{"formula": "Mn2Mo3O8", "sg": "P63mc", "measured": "ordered moment = 4.2 μB (for Mn, with the two Mn sites' moments constrained to be equal, at 2 K, by neutron diffraction, on a powder)", "xc": "PBE+U", "remark": "it relaxed far from the starting structure", "spin magnetic moment of Mn [Bohr magnetons]": 4.25, "spin magnetic moment of Mo [Bohr magnetons]": 1.13}
{"formula": "Pb2MnO4", "sg": "P-421c", "xc": "PBE+U", "spin magnetic moment of Mn [Bohr magnetons]": 2.78}
{"formula": "hexagonal MnPtGa", "sg": "P63/mmc", "xc": "DFT (r2SCAN)", "spin magnetic moment of Mn [Bohr magnetons]": 4.03}
{"formula": "MnPt", "sg": "P4/mmm", "measured": "ordered moment = 4.3 μB (for Mn, neutron diffraction)", "xc": "B3LYP", "spin magnetic moment of Mn [Bohr magnetons]": 4.27}
{"formula": "MnGeO3", "sg": "Pbca", "measured": "ordered moment = 4.04 μB (orthopyroxene (enstatite type), for Mn, 4.2 K, second Mn sublattice, neutron diffraction)", "xc": "PBE0", "spin magnetic moment of Mn [Bohr magnetons]": 4.22}
{"formula": "L21 AlCu2Mn", "measured": "ordered moment = 3.7 μB (for Mn, 77 K, neutron diffraction)", "xc": "DFT-PBE", "spin magnetic moment of Mn [Bohr magnetons]": 3.38}
{"formula": "MnGeP2", "sg": "I-42d", "xc": "BLYP", "spin magnetic moment of Mn [Bohr magnetons]": 3.53}
{"formula": "pyrite-type MnTe2", "measured": "ordered moment = 5 μB (cubic, for Mn, 4.2 K)", "xc": "optB88-vdW", "spin magnetic moment of Mn [Bohr magnetons]": 3.28}